Simulation summary

| compound | symmetry | case | method | remark | result | experimental value |
|---|---|---|---|---|---|---|
| Sn<sub>2</sub>TiSSe<sub>5</sub> | P3m1 | uniaxial [11-20] strain of +3% | PET-OMat-S+D3(BJ) (machine-learned potential) | - | energy relative to the unstrained structure 5.661 meV per atom; σ (uniaxial, tension positive) 2.479 GPa | - |
| CuInO | Cmme | under 1.5 GPa pressure | r2SCAN+D3(BJ) | doubtful | DOS within ~0.2 eV of E<sub>F</sub> 0.111 states/eV per atom | - |
| RuO4 | P-43n | - | HSE06@PBE | - | calculated direct band gap 3.712 eV | - |
| ordered GeSe<sub>0.5</sub>Te<sub>0.5</sub> | Cm | +2% (010) biaxial strain | DFT-r2SCAN | - | cell volume per atom 26.6 Å^3/atom | - |
| alpha-LiAlO2 | R-3m | +1% biaxial strain in the (11-20) plane, other dimensions held | DFT-PBEsol | - | energy relative to the unstrained structure 1.766 meV per atom; ⟨σ<sub>∥</sub>⟩ (tension positive) 3.400 GPa | - |
| ordered Si<sub>0.25</sub>Ge<sub>0.75</sub>C | P-43m | -1.5% (111) biaxial strain | MACE-MPA-0 (machine-learned potential) | - | cell volume per atom 11.7 Å^3/atom | - |
| PtZrSi<sub>2</sub> | Pmn2<sub>1</sub> | +1.5% (001) biaxial strain | MACE-MPA-0 (machine-learned potential) | - | cell volume per atom 15.9 Å^3/atom | - |
| VInN<sub>2</sub>Cl<sub>2</sub> | Cm | -3% (100) biaxial strain | PBE+D3(BJ) | - | cell volume per atom 18.0 Å^3/atom | - |
| HfCu<sub>3</sub>CsSe<sub>4</sub> | P-43m | - | DFT-PBEsol | - | density 5.364 g/cc; average nearest-neighbor distance 2.575 angstrom; cell parameter a 6.326 angstrom; avg. NN distance at the Cs site (4 neighbors) 3.045 angstrom | - |
| BaBF4I | F-43m | - | DFT-PBE | - | calculated electronic band gap 4.90 eV | - |
| Ga3TeSeS | - | atomically thin sheet, biaxially strained in plane by +3% | PBE0@PBE | - | calculated direct band gap 2.703 eV | - |
| Al<sub>2</sub>SbPO<sub>8</sub> | P222 | - | HSE06@PBE | - | calculated electronic band gap 4.60 eV | - |
| YB4 | P4/mbm | - | DFT-PBEsol | - | cell volume per atom 10.0 Å^3/atom | volume 10.16 Å³/atom (diffraction) |
| Au5Sn | R32 | +1.5% biaxial strain in the (0001) plane | DFT-PBEsol | doubtful: the k-mesh, or the interpolation on it, may be too coarse | cell volume per atom 18.3 Å^3/atom | unstrained Au5Sn (R32): volume 17.88 Å³/atom (diffraction) |
| eta-Cu2In | P63/mmc | - | DFT (LDA) | doubtful: it includes the strain energy of another functional's geometry | ΔH<sub>f</sub> 0.12 eV/atom | formation enthalpy -24 kJ/mol (η) |
| CuYTe<sub>2</sub> | P3m1 | +1.2% (10-10) biaxial strain | DFT-PBEsol | - | unit cell dimension c 6.862 angstrom; density 6.169 g/cc; average nearest-neighbor distance 2.684 angstrom; min. Cu–1NN distance 2.562 angstrom; longest Cu–X distance (X = first-shell neighbor) 2.605 angstrom; (10-10) out-of-plane strain -0.989 % | - |